First-principles data

[PBEsol] ZnAl2ZrN4 [Pm, monoclinic], external pressure of 9 GPa (remark: doubtful): effective mass of electrons = 0.37 m0
[SevenNet-l3i5 (machine-learned potential)] LaCo2C2 [I4/mmm, tetragonal]: c44 = 15.55 GPa, Poisson's ratio νH in the Hill approximation = 0.344
[PW91] Cu2InGaO4 [P-3m1], at 3 GPa: effective mass of electrons = 0.47 m0
[PBE] NaMnAs [P4/nmm], +2.4% biaxial strain in the (110) plane, other dimensions held: largest local magnetic moment (spin contribution) = 3.365 μB [experiment: unstrained NaMnAs (P4/nmm): ordered moment 4.01 μB (for Mn, at 14 K, by neutron diffraction)]
[LDA] HfO2 [P42/nmc]: mean atomic volume = 10.6 A^3/atom [experiment: HfO2 (P21/c): volume 11.53 Å³/atom (diffraction)]
[PBEsol] MnFeNi [P3m1, trigonal]: mean atomic volume = 10.2 A^3/atom
[PET-OMAD-S (machine-learned potential)] cubic perovskite SrSnO3: mean atomic volume = 13.4 A^3/atom [experiment: SrSnO3 (Pnma): volume 13.13 Å³/atom (diffraction)]
[PBEsol] PbSiSb2 [P3m1]: density of states within about 0.2 eV of the Fermi energy = 0.247 states/eV per atom, mean Fermi speed = 7.800 10⁵ m/s
[MACE-MPA-0 (machine-learned potential)] NiAl [R-3m, rhombohedral], uniaxially strained by +0.8% along [1-100]: energy relative to the unstrained structure = 0.326 meV per atom, uniaxial tensile stress (negative in compression) = 1.056 GPa
[LDA] Sr2ZrSnO6 [I4/m], -2.4% biaxial strain in the (100) plane: calculated energy band gap = 4.29 eV
[EAM (force field)] W3Ag [P2/m, monoclinic]: Voigt–Reuss–Hill shear modulus = 108.2 GPa, Hill-averaged Young's modulus = 283.4 GPa
[PBEsol] Pt2TlZn [P4/mmm, tetragonal]: density of states within about 0.2 eV of the Fermi energy = 0.452 states/eV per atom, mean Fermi speed = 5.306 10⁵ m/s
[PET-OMAD-S (machine-learned potential)] In2GaAlN4 [Ama2]: energy relative to the I-4 ordering = 28.11 meV per atom
[r2SCAN] HfMoO5 [I4mm, tetragonal]: calculated energy band gap = 1.31 eV
[LDA] InBAs2 [R3m, rhombohedral]: mean atomic volume = 20.0 A^3/atom
[PBE] tetragonal PbTiO3 [P4mm], -2.25% uniaxial strain along [001], other dimensions held: energy relative to the unstrained structure = 1.439 meV per atom, uniaxial tensile stress (negative in compression) = -1.022 GPa
[PBE] WMo3Se2Te6 [Imm2, orthorhombic], applied [001]–[100] shear of +2.25% (remark: doubtful): directionally averaged hole effective mass (harmonic mean) = 0.747 m0
[PBE] Zn4InScO7 [P63/mmc, hexagonal], biaxially strained by +1% in the (0001) plane: energy relative to the unstrained structure = 1.967 meV per atom, mean in-plane normal stress in the tension-positive convention = 2.626 GPa
[PBE0] YAl2GaN4 [Cmmm, orthorhombic], biaxially strained by +4.5% in the (010) plane: calculated energy band gap = 3.21 eV
[PBE] LiRhIn2 [Fm-3m, cubic]: mass per unit volume = 8.142 g/cm3, average nearest-neighbor distance ⟨dNN⟩ = 2.822 Å, a-axis lattice constant = 6.518 Å, mean distance between the rhodium site and the 8 closest atoms = 2.822 Å
[LAK] AsSbSTe2, 2D slab, under an in-plane biaxial strain of -1.5%: energy relative to the unstrained structure = 3.972 meV per atom, mean in-plane 2D stress (positive = tensile) = -1.449 N/m
[PBE+U] Pb2CrTaO6 [Fm-3m, cubic]: total magnetic moment per atom = 0.00 μ_B/atom
[r2SCAN] Ta [Fm-3m]: mean atomic volume = 18.6 A^3/atom [experiment: Ta (P-421m): volume 18.34 Å³/atom (diffraction)]
[MACE-MPA-0 (machine-learned potential)] HgBa2Ca2Cu3O8 [P4/mmm], +2.4% uniaxial strain along [100]: energy relative to the unstrained structure = 3.824 meV per atom, uniaxial tensile stress (negative in compression) = 3.259 GPa